DFT results

trigonal AsIMg2 in P3m1, trigonal was studied in PET-OMat-S (machine-learned potential), where its atomic volume equals 27.3 Å³/atom. The (11-20) surface plane of rhombohedral CoFe in R-3m, rhombohedral (8.7 Å thick film) was studied in GGA-PBE, where its net spin moment equals 2.10 μ_B/atom. Experimentally, bulk SiO2 (P42/mnm) has an optical gap of 8.75 eV (single crystal, 290 K, optical absorption threshold). Within HSE06@PBE, the (001) surface of stishovite (SiO2) in P42/mnm (4.0 Å film) is found to have a computed band-gap energy of 3.82 eV. Within r²SCAN, the (010) surface plane of monoclinic As2GaIn3Sb2 in Cm, monoclinic (8.8 Å thick film) is found to have a computed band-gap energy of 1.06 eV. A 2D sheet of Se4WZr was studied in PET-OMat-S (machine-learned potential), where its average in-plane Young's modulus Y2D equals 63.55 N/m. orthorhombic Co2Si2VZr in Pmn21, orthorhombic was studied in r²SCAN, where its density of states within about 0.4 eV of the Fermi energy equals 0.733 states/eV per atom. tetragonal NaPd2Sc in P4/mmm, tetragonal was studied in GGA-PBE, where its elastic stiffness constant C13 equals 37.48 GPa, its elastic stiffness constant C33 equals 62.05 GPa, its elastic stiffness constant C44 equals 26.61 GPa, its Voigt-Reuss-Hill Poisson ratio ν_VRH equals 0.307, its speed of sound (longitudinal, polycrystalline) equals 3.611 km s⁻¹ and its transverse wave speed cT in a polycrystalline solid equals 1.905 km s⁻¹. The (110) surface plane of half-Heusler FeSbTa (6.3 Å thick film) was studied in WC (remark: doubtful), where its E_vac − EF equals 4.02 eV. The (100) surface plane of β-tin-type indium antimonide (14.5 Å thick film) was studied in GGA-PBEsol, where its surface energy γ equals 0.44 J/m². Experiment gives NbC (Fm-3m) a mean surface energy of 2.35 J/m². Within GGA-PBE, the (001) surface plane of rock-salt niobium monocarbide (4.4 Å thick film) (remark: doubtful: it includes the strain energy of another functional's geometry) is found to have a surface energy γ of 1.50 J/m². Experimentally, bulk Ga2O3 (β, monoclinic, C2/m) has a smallest direct gap of 4.76 eV. The (100) surface of β-Ga2O3 in C2/m (17.9 Å film) was studied in HSE06@PBE, where its computed lowest direct bandgap equals 3.960 eV. Within rev-vdW-DF2, a 2D sheet of monoclinic ordered GeSe0.5Te0.5 in P21/m, monoclinic (thickness 1 layer) is found to have an electron affinity of 3.87 eV. A neutral gallium-site vacancy in rhombohedral Al2GaInO6 in R3, rhombohedral (cell size N_atoms = 40) was studied in GGA-PBE, where its total spin moment per cell equals 3 μ_B and its maximum site-projected spin moment equals 0.364 μ_B. The (010) surface plane of monoclinic ordered Ga0.5Al0.5As in Cm, monoclinic (4.0 Å thick film) was studied in GGA-PBEsol, where its E_vac − E_VBM equals 5.67 eV. hexagonal C2MnV in P-6m2, hexagonal was studied in DFT-LDA (remark: doubtful), where its ⟨vF⟩ equals 2.390 10⁵ m/s. A (100) film of TaAl3 (about 8 Å thick, with Pd for the outermost Al) was studied in GGA-PBEsol, where its density of states within about 0.2 eV of the Fermi energy equals 0.842 states/eV per atom. orthorhombic As2Ga3N in Cmc21, orthorhombic was studied in GGA-PBE, where its computed band-gap energy equals 0.77 eV. A 2D sheet of CdI2-type tin diselenide (3 ML) was studied in r²SCAN, where its E_vac − E_VBM equals 6.22 eV. Within SevenNet-0 (machine-learned potential), the (100) surface plane of monoclinic Ni4Pd in C2/m, monoclinic (3.6 Å thick film) is found to have a surface energy γ of 1.74 J/m². The (11-20) surface plane of rhombohedral Al3As3In2P2 in R3m, rhombohedral (4.1 Å thick film) was studied in GGA-PBEsol, where its average nearest-neighbour interatomic distance equals 2.389 Å, its film thickness measured between the outermost atomic centers equals 2.891 Å and its smallest interatomic separation equals 2.296 Å. Experimentally, WSSe (alloy, P63/mmc) has an optical gap of 1.77 eV (1 layer, micro-photoluminescence peak). Within r²SCAN, 2H-WSSe in P63mc is found to have a computed lowest direct bandgap of 1.845 eV. The (100) surface plane of orthorhombic LaSi (lanthanum monosilicide) in Cmcm, orthorhombic (9.2 Å thick film) was studied in r²SCAN, where its E_vac − EF equals 3.31 eV. The (100) surface plane of orthorhombic Bi2Se3 (bismuth(III) selenide) in Pnma, orthorhombic (17.5 Å thick film) was studied in WC, where its electron affinity equals 4.34 eV. Within GGA-PBEsol, monoclinic AlAs2Ga2In2P3 in Cm, monoclinic is found to have a formation energy of -0.31 eV atom⁻¹. Within r²SCAN, a hafnium atom occupying a zirconium lattice site in orthorhombic ordered Zr0.5Ti0.5Si in Pmc21, orthorhombic (x_Hf = 12.5%) is found to have a unit cell dimension a of 3.712 Å, a unit-cell parameter b of 5.165 Å, a unit cell dimension c of 6.790 Å, an average nearest-neighbor distance at the 7-coordinate dopant site of 2.709 Å and an atomic volume change ΔΩ/Ω0 of -0.300 %. The (100) surface plane of monoclinic AlTaO4 (aluminum tantalate) in C2/m, monoclinic (5.8 Å thick film) was studied in HSE06@PBE, where its E_vac − E_VBM equals 8.93 eV. rhombohedral C3Nb2V3W in R3, rhombohedral was studied in TPSS (remark: doubtful: the average over energy may be far from the value at the Fermi level itself, and can even change the other way), where its density of states within about 0.4 eV of the Fermi energy equals 0.507 states/eV per atom. Within PBE+D3(BJ), neutral hydrogen in an interstitial position in monoclinic CuO2Rb3 in P21/c, monoclinic (cell size N_atoms = 24) (remark: doubtful: the run may have ended in a false, metastable or unconverged electronic or spin state) is found to have a total spin moment per cell of 0.000 μ_B and a maximum site-projected spin moment of 0.000 μ_B. Within revTPSS, a nickel atom occupying a ruthenium lattice site in orthorhombic RuB2 (ruthenium diboride) in Pmmn, orthorhombic (1 in every 8 substituted) (remark: doubtful: it includes the strain energy of another functional's geometry) is found to have a substitution energy of 1.49 eV. A neutral molybdenum-site vacancy (site 2 of 4) in monoclinic ordered MoSe1.75Te0.25 in Pm, monoclinic (cell size N_atoms = 24) was studied in PBE+D3(BJ), where its mean outward displacement of first-shell atoms from the defect site equals -0.079 Å and its largest displacement of a host atom equals 0.370 Å. monoclinic GeN8Si3Sn2 in Pm, monoclinic was studied in HSE06@PBE, where its computed band-gap energy equals 3.17 eV. Within GGA-PBE, the (0001) surface of hcp Ni in P63/mmc (11.9 Å film) is found to have a density of states within about 0.2 eV of the Fermi energy of 1.890 states/eV per atom, an electron spin polarization in an energy window around EF of -82.30 % and a maximum site-projected spin moment of 0.721 μ_B.